Calculated properties

ordered Sn0.5Ge0.5S [P21/m]
functional: rev-vdW-DF2
enthalpy of formation: -0.4 eV/atom

PtCu3 [Pm-3m]
functional: r2SCAN+rVV10
enthalpy of formation: -0.2 eV/atom
experimental value: formation enthalpy -43.19 kJ/mol (powder, direct synthesis calorimetry)

RuY2Ge [Fm-3m]
functional: r2SCAN meta-GGA
enthalpy of formation: -0.5 eV/atom

YLiK2H6 [Fm-3m]
functional: r2SCAN meta-GGA
enthalpy of formation: -0.4 eV/atom